GGA-PBEsol gives Sc2In2YN5 [R3m, No. 160] a lowest optical phonon frequency at Γ (imaginary shown as negative) of 78.82 cm-1, a mean high-frequency relative permittivity of 9.342 and a static refractive index n(0) averaged over directions of 3.056.
r²SCAN predicts that Y3Co2Zn [P4/mmm, No. 123] has a volume of 21 Å³/atom.
r²SCAN predicts that ZrSi2CGe2 [Imm2, No. 44] (+3% (100) biaxial strain) has a volume of 20 Å³/atom.
r²SCAN gives Ga2B3P5 [Imm2, No. 44] (remark: without LO-TO splitting) a highest Γ-point phonon frequency of 734 cm-1.
r²SCAN gives Co4Al2InGe [Pmmm, No. 47] a volume of 12 Å³/atom.
GGA-PBEsol predicts that AgZnSbO4 [I-4] has a volume of 16 Å³/atom.
r²SCAN gives nickel digermanide [Pnnm, No. 58] a volume of 15 Å³/atom.
In the lab, ZrPt3 (P63/mmc) shows a formation enthalpy of -552 kJ/mol (298 K). RPA@r2SCAN predicts that L12 ZrPt3 [Pm-3m, No. 221] has a formation energy per atom of -1.1 eV atom⁻¹.
r²SCAN predicts that Na2Mg2PAs [P4mm, No. 99] has a volume of 22 Å³/atom.
MACE-MPA-0 (machine-learned potential) gives MgTaCo2 [P4/mmm] a lowest optical phonon frequency at Γ (imaginary shown as negative) of 125.8 cm-1.
HSE06+D3(BJ) predicts that V4Se4Br3Cl [Cm, No. 8] (remark: doubtful: the cell and its end members may not have kept one structure) has a ΔH_mix relative to VSeBr (P21/m) and VSeCl (P21/m) of 1.567 meV/atom.
When unstrained S (native sulfur, Fddd) is measured, the band gap is 2.6 eV (approximate). rMGGAC gives sulphur [C2221, No. 20] (+1.5% biaxial strain parallel to (001), zero out-of-plane strain) a calculated E_gap of 2.5 eV.
GGA-PBEsol gives SrMgSeTe [R3m, No. 160] (remark: doubtful) an electron band mass of 0.17 m_0.
Experiment gives unstrained Sr2Ta2O7 (Cmcm) a band gap of 4.6 eV. GGA-PBEsol predicts that strontium pyrotantalate [Cmcm, No. 63] (shear strain of +3.38% between the [100] and [001] directions) has a calculated min. direct gap of 2.906 eV.
GGA-PBEsol gives Sn2SiC [P3m1] (-1% uniaxial strain along [0001]) a volume of 21 Å³/atom.
DSH+SOC gives strontium aluminum niobate [I4/m, No. 87] a calculated E_gap of 5.8 eV.
HSE predicts that La2AgAuIn2Ga4 [C2, No. 5] (+1.6% biaxial strain parallel to (001), zero out-of-plane strain) has a N(E) within ~0.2 eV of EF of 0.216 states/eV per atom, a strain energy per atom of 6.485 meV/atom and a mean in-plane stress σ∥ (positive = tensile) of 2.725 GPa.
SevenNet-l3i5 (machine-learned potential) predicts that Ti2TaRh3 [P4/mmm, No. 123] has a formation energy per atom of -0.7 eV atom⁻¹.
r2SCAN50 predicts that In3Al2As5 [R3m, No. 160] (+4.5% axial strain along [0001] at fixed cross-section) has a calculated min. direct gap of 2.856 eV, a strain energy per atom of 22.57 meV/atom and a σ_uniaxial (tensile > 0) of 6.148 GPa.
SevenNet-l3i5 (machine-learned potential) gives Zn2InN [R-3m, No. 166] a Voigt–Reuss–Hill shear modulus of 11.89 GPa, an E_Hill of 33.47 GPa, an elastic stiffness constant C11 of 98.19 GPa, an elastic stiffness constant C12 of 50.39 GPa, an elastic stiffness constant C13 of 41.61 GPa and an elastic stiffness constant C33 of 84.22 GPa.
In experiments on La2CuO4 (Cmce), the highest zone-centre phonon is 684 cm⁻¹ (10 K, infrared reflectance with Kramers-Kronig analysis). GGA-PBEsol gives T′-lanthanum copper oxide (remark: without LO-TO splitting) a highest Γ-point phonon frequency of 484 cm-1.
r2SCAN+D3(BJ) gives Pd3TeS3Se2 [P3m1] a volume of 19 Å³/atom.
GGA-PBEsol gives NiBiIn4 [P4/mmm, No. 123] a volume of 25 Å³/atom.
HSE12s+SOC gives In3AlN3Sb [Cm, No. 8] a volume of 17 Å³/atom.
HSE predicts that RbNa4AuP2 [R-3m] has a lowest optical phonon frequency at Γ (imaginary shown as negative) of 43.76 cm-1.
r2SCAN+D3(BJ)-ATM gives KNaTl2O2 [Cm, No. 8] (remark: without LO-TO splitting) a highest Γ-point phonon frequency of 368 cm-1.
r2SCANh gives Ba2MgS2Br2 [I4/mmm, No. 139] (+2% (100) biaxial strain) a calculated min. direct gap of 3.777 eV.
DFT-LDA gives CoPdNi2 [R3m, No. 160] (+2.4% (0001) biaxial strain) a N(E) within ~0.2 eV of EF of 1.375 states/eV per atom, an average Fermi velocity of 2.496 10⁵ m/s, a spin polarization P close to the Fermi level of -71.41 % and a largest on-site spin moment of 1.764 μ_B.
r²SCAN predicts that Be3CdSeTe3 [R3m, No. 160] (in the Be3ZnSeTe3 lattice) has a calculated E_gap of 1.3 eV.
HLE17 gives GaAlB2N4 [R3m, No. 160] (-0.5% (0001) biaxial strain) a calculated E_gap of 3.7 eV.
HSE gives CuTi2Sb3 [P-4m2, No. 115] a N(E) within ~0.4 eV of EF of 0.478 states/eV per atom.
Experimentally, unstrained MgO (rock salt, Fm-3m) has a band gap of 7.7 eV. HSE predicts that B1 magnesia (uniaxial strain ∥ [111]: +1%) has a calculated min. direct gap of 6.457 eV, a strain energy per atom of 1.157 meV/atom and a σ_uniaxial (tensile > 0) of 3.602 GPa.